Simulation summary

Co on Ru's site in RuTi (Pm-3m) (rich limits set by the pure elements or spontaneous vacancies, ignoring other compounds) was studied in PBEsol on r²SCAN geometries (remark: not checked against measurements), where its solution energy of Co under Ru-rich conditions, relative to bulk Co equals 0.87 eV and its solution energy of Co under Ti-rich conditions, relative to bulk Co equals -0.64 eV.

Within rev-vdW-DF2, SiCl2I2 on Si-terminated Mo3Si(110) (remark: this method missed its lab check) is found to have an Ead (negative = bound) of -2.15 eV and a formation energy with HCl(g), SiH4(g), HI(g) and H2(g) as reference species of -5.01 eV.

Within rev-vdW-DF2, MoOCl4* → MoOCl3* + Cl* on Mo(321) precovered with 10.8 H/nm² (slab cell with a surface area of 1.11 nm²) (remark: this method missed its lab check on clean surfaces' barriers) is found to have an Ea,app (from the gas-phase reactant) of -5.18 eV and an ETS(covered) − ETS(clean), both relative to the gas phase of 1.61 eV.

Within ωB97M-V without VV10//ωB97X-D3(BJ), gaseous MgH(OMe) (name: hydrido(methoxo)magnesium) is found to have a magnitude of the dipole moment of 0.14 D.

Au replacing Si in β-Si3N4 (charge +1, spin 1, about C1 symmetry, nucleus: N with 2 Si at 1.76 to 1.77 Å and 1 Au at 1.94 Å, with the most spin) was studied in HSE (remark: the sign means little, as η is near 1), where its quadrupolar coupling constant CQ for nitrogen-14 equals -1.90 MHz and its quadrupolar asymmetry parameter ηQ equals 0.93.

Within transition-state theory on HSE06-D3(BJ)//r²SCAN+rVV10, the reaction OH* + HCOOH → O2CH* + H2O on amorphous SiO2 with 4.1 OH per nm² (1.45 nm² cell, gas at 10 Pa) (remark: not checked against measurements; one patch of a glass that a learned potential made; other bonds change too; the slab has a lower form; with estimated vibrations) is found to have an Arrhenius activation energy for desorption of the gaseous product at 250 °C of 0.44 eV and a log10[k_des(product) (s⁻¹)] at 250 °C of 11.4.

Within RPBE, rock-salt ScS (Fm-3m) is found to have a lattice parameter along the a axis of 5.268 Å. When ScS (Fm-3m) is measured, a = 5.192 Å (Guinier powder X-ray diffraction).

Within r²SCAN, an In atom (bonded to 5 O at 2.08 to 2.24 Å) in amorphous InGaO_x (In/Ga = 2/1) (pristine, quenched model 1) (remark: such values missed their lab check, which had only other elements; a learned potential made the glass) is found to have a ¹¹⁵In NMR quadrupolar coupling parameter C_Q of 195 MHz and a ηQ of 0.26.

Al(CH3)2Cl/Cu2O(111) (clean surface) (coverage 0.81 per nm², reacted: split into AlCH3Cl (on Cu and O) and CH3O (with O from the surface, unbound), 1 Al-C bond opened) was studied in HSE06-D3//r²SCAN+rVV10 (remark: not checked against measurements; counts from the monomer, though the vapour can be largely dimers; the surface is metastable, as it has a lower form; other products may be lower), where its reaction energy for chemisorption from the gas, with reaction at the surface (negative = exothermic) equals -4.30 eV.

A complex of Mg replacing Ga and O replacing N in wurtzite GaN (net charge 0 e) was studied in r²SCAN, where its avg. Bader charge (2 N sites, 4.0 Å from defect center) equals -1.61 e and its avg. Bader charge (2 Ga sites, 4.1 Å from defect center) equals 1.61 e.

polar orthorhombic (Pca21) Hf0.5Zr0.5O2 with Sc on 6.25% of the cation sites and compensating vacancies on 1.56% of the O sites (stress-free, one quasi-random Hf15Zr15Sc2O63 cell, uniform polarization reversal through the tetragonal structure) was studied in r²SCAN+rVV10 (remark: this method missed its lab check; real films switch at far lower fields), where its Ec (intrinsic, max. path slope, forward) equals 11.7 MV/cm and its intrinsic coercive field from the maximum slope of the switching path, backward equals 11.2 MV/cm.

the reaction Rh(EtCp)(cod)* → Rh(cyclo[CH2CH2CHCHCH2CHCHCH])(EtCp)* + H* on Rh(111) (cod: 1,5-cyclooctadiene) was studied in RPBE//rev-vdW-DF2 (remark: the reactant is unbound in this method, so this means little), where its reaction barrier measured from the adsorbed reactant equals 0.82 eV.

An In atom (neighbours O at 2.08, 2.13 and 2.13 Å; nearest metal Zn at 2.78 Å; 2.13 Å from the defect) with the most spin in its sphere at an O vacancy holding one H (charge 0; as H on metal; the missing O was bonded to 2 In and 2 Zn; nearest metals Zn at 2.0 Å, In at 2.1 Å, In at 2.4 Å, Zn at 3.0 Å and Zn at 3.1 Å) in amorphous In-Zn oxide (In:Zn = 1:3) was studied in r²SCAN (remark: not checked against measurements; a learned potential made the glass; this method's Ga and In couplings were 30 to 70% too small in two measured radicals; the isotropic part lacks core polarization; this form is never the stable one in HSE06), where its Fermi contact term for ¹¹⁵In equals 4385 MHz, its principal value of A(¹¹⁵In) with the smallest magnitude equals 4287 MHz, its principal value of A(¹¹⁵In) with the second-largest magnitude equals 4292 MHz and its strongest principal hyperfine coupling to the indium-115 nucleus equals 4576 MHz.

AlH3(N(CH3)3)/Al3Ta(110) (Al-terminated) was studied in detailed balance with unit sticking on optB88-vdW//rev-vdW-DF2 (remark: the same calculation in rev-vdW-DF2 missed its lab check on binding energies), where its base-10 logarithm of the desorption rate constant in s⁻¹ at 200 °C equals 2.0, its base-10 logarithm of the desorption rate constant in s⁻¹ at 300 °C equals 4.7 and its base-10 logarithm of the desorption rate constant in s⁻¹ at 400 °C equals 6.6.

Within r²SCAN, Cl at the asymmetric 35.4° grain boundary (1 -4 1)/(-11 -4 5) (Σ27) in L12 Al3Sc (minimum-energy arrangement found, solute density 1.88 atoms nm⁻²) (remark: the solute changed the boundary's structure; a lower structure may exist) is found to have a minimum Cl-Al distance of 2.27 Å and a mean Voronoi volume of the chlorine solutes of 22.3 Å3.

Within r²SCAN on r²SCAN+rVV10 geometries, the reaction Ta-O + H2O → Ta-OH + H-O of one molecule with one Ta-O bond in amorphous Ta2O5 (at one 2.06 Å bond picked for a low transition state, with the attacked Ta bonded to 5 O, and the leaving O to 2 Ta at an angle of 139° to the bond) (remark: barely checked against measurements; a learned potential made the glass; other bonds change too; probably about 0.2 eV too low, to judge by coupled cluster on molecules; the search is unsure in glasses with a metal; the attacked bond doesn't fully break) is found to have an energy of the transition state with respect to the separated reactants (free molecule and glass) of -0.17 eV.

Within r²SCAN with a full core hole, an O atom (neighbours Ga at 1.91 Å (which has 4 O), Zn at 2.01 Å (4 O), Zn at 2.02 Å (4 O), In at 2.47 Å (6 O)) in amorphous 3:1:1 indium-gallium-zinc oxide (undefected host, quenched structure no. 1, broadening width 1 eV, energies corrected to reproduce the experimental peak in ZnO) (remark: not checked against measurements; a learned potential made the glass) is found to have an O K-edge XAS peak cross-section (1st of 3 peaks) of 1.06 Mb, an oxygen K-edge photoabsorption cross section at peak 2 of 3 of 0.97 Mb and an O K-edge NEXAFS cross section at the 3rd of 3 maxima of 0.42 Mb.

Within LAK on r²SCAN geometries, an O atom (bonded to 1 In and 2 Ga at 1.84 to 2.32 Å) in a-InGaZnO4 (low density, 4.75 g/cc) (pristine, quenched model 4) (remark: such values missed their lab check; a learned potential made the glass) is found to have an oxygen-17 quadrupolar coupling C_Q of 3.93 MHz.

perovskite SrTiO3 with 4 Sr replaced by Ca in a supercell of 8 formula units (one quasi-random cell, (001) film clamped to the lattice of SrMoO3, space group Pm, pseudocubic axes a ≤ b) was studied in PBEsol on r²SCAN+rVV10 geometries (remark: not checked against measurements; for one orientation of the dopants), where its average BEC of Sr along a equals 2.68 e, its ⟨Z*bb⟩ of Sr equals 2.58 e, its mean Z*cc(Sr) equals 2.45 e, its average BEC of Ca along a equals 2.50 e, its ⟨Z*bb⟩ of Ca equals 2.58 e and its mean Z*cc(Ca) equals 2.54 e.

Ta substituting for Ni at the Σ3 (112)[1-10] symmetric tilt grain boundary in CsCl-type NiAl (4.98 solute atoms per nm²) was studied in r²SCAN, where its minimum Ta-Al distance equals 2.46 Å, its minimum Ta-Ni distance equals 2.73 Å, its Bader charge of the Ta solute equals -1.32 e and its additional expansion perpendicular to the boundary plane vs. the clean boundary equals 0.36 Å.

Within r²SCAN, diffusion of interstitial C in IrSi (Pnma, #62) (C adjacent to 3 Si and 1 Ir at the highest saddle of the three-dimensional diffusion path, with host Si shifted out of lattice positions) (remark: rough, from a coarse k-mesh) is found to have a relaxation volume of 8.8 Å3.

The reaction Hf* + 4 Cl* + 2 PEt3(g) → Hf vacancy + HfCl4(PEt3)2(g) at a top Hf atom (originally bonded to 4 O and 3 Cl) on chlorinated monoclinic HfO2(-111), with 9.2 Cl per nm² (1.31 nm² cell) was studied in RPBE//r²SCAN+rVV10 (remark: not checked against measurements; includes the strain of a crowded layer; may include a rearrangement of the surface), where its total reaction energy per atom removed equals -2.94 eV.

Within ωB97X-D3(BJ), gaseous MoHF⁺ (quartet, cation of: fluorohydridomolybdenum) is found to have a harmonic vibrational frequency of mode 1 of 3 (ascending order) of 581 1/cm, a harmonic vibrational frequency of mode 2 of 3 (ascending order) of 777 1/cm and a harmonic vibrational frequency of mode 3 of 3 (ascending order) of 2034 1/cm.

Ni-terminated δ-Ni2Si(100) with Ti substituted for one Ni atom 0.7 Å below the surface (lattice constants ordered b < a < c) was studied in rev-vdW-DF2 (remark: a host atom moved far off its site), where its z(Ti) − z(top atoms of clean surface) equals -0.67 Å, its shift of Ti from its lattice site equals 0.56 Å, its closest titanium–nickel contact distance equals 2.36 Å, its closest titanium–silicon contact distance equals 2.50 Å, its net charge on titanium (Bader partitioning) equals 1.22 e and its Δr_max (host atoms) equals 1.20 Å.